{"compound": "AlOCl", "system": "sheet, on the lattice of VOCl", "method": "HSEsol", "ionization potential [eV]": 9.1}
{"compound": "Ga8As7Sb", "space_group": "R3", "method": "r²SCAN", "formation energy [eV per atom]": -0.3}
{"compound": "Ga2AlN3", "space_group": "F222", "method": "vdW-DF-cx", "remark": "doubtful: it includes the strain energy of another functional's geometry", "energy relative to the C2221 order [meV/atom]": 2.005}
{"compound": "Ca3Ni7SiGe", "space_group": "R-3m", "system": "R-3m order with 100% unlike pairs", "method": "HSE06", "remark": "doubtful: it includes the strain energy of another functional's geometry", "formation energy [eV per atom]": -0.3}
{"compound": "C5H9NO6S", "space_group": "P-1", "system": "under uniaxial strain of +1.5% in the [001] direction", "method": "DD-r2SCANH", "theoretical smallest direct gap [eV]": 6.974}
{"compound": "YPb3", "space_group": "Pm-3m", "observed": "volume = 27.89 Å³/atom (diffraction)", "method": "PBEsol", "volume [Å³ per atom]": 28}
{"compound": "MnNi5In4", "space_group": "P4/mmm", "method": "mBEEF", "net magnetic moment [μB per atom]": 0.5}
{"compound": "Cr2AlInSe6", "space_group": "Cm", "system": "no spin", "method": "rev-vdW-DF2", "volume [Å³ per atom]": 21}
{"compound": "ZnSnO2", "space_group": "Pmmn", "method": "r²SCAN", "density [g/cm³]": 6.307, "mean distance to the nearest neighbour [Å]": 2.136, "lattice constant a [Å]": 3.090, "lattice constant b [Å]": 3.113, "lattice constant c [Å]": 11.83, "mean distance from the Zn site to its 5 nearest neighbours [Å]": 2.168}
{"compound": "Pd3Si", "space_group": "Pm-3m", "method": "SG4", "remark": "without LO-TO splitting", "highest zone-center phonon frequency [cm⁻¹]": 251}
{"compound": "Mg3LuAl2N3O3", "space_group": "C2/m", "method": "r²SCAN", "bulk modulus [GPa]": 192}
{"compound": "Ca2Ti2SnO8", "space_group": "C2/m", "system": "under uniaxial strain of +3% in the [001] direction", "method": "r²SCAN", "remark": "doubtful", "hole mass (harmonic mean over directions) [m_e]": 2.679}
{"compound": "IrGe", "space_group": "F-43m", "observed": "IrGe (Pnma): formation enthalpy = -66.21 kJ/mol (direct synthesis calorimetry)", "method": "HSE06", "formation energy [eV per atom]": 0.2}
{"compound": "CaLaIr4As4", "space_group": "P4/mmm", "system": "under biaxial strain of +3% in the (001) plane", "method": "EV93", "density of states within about 0.2 eV of the Fermi level [states/eV per atom]": 0.592}
{"compound": "Mn2Pd3Ni3", "space_group": "Pmmm", "method": "PBEsol", "net magnetic moment [μB per atom]": 1.2}
{"compound": "Ba2TiPbO6", "space_group": "P4/mmm", "method": "r²SCAN", "density [g/cm³]": 7.267, "mean distance to the nearest neighbour [Å]": 2.186, "lattice constant a [Å]": 4.158, "lattice constant c [Å]": 8.271, "mean distance from the Pb site to its 6 nearest neighbours [Å]": 2.124}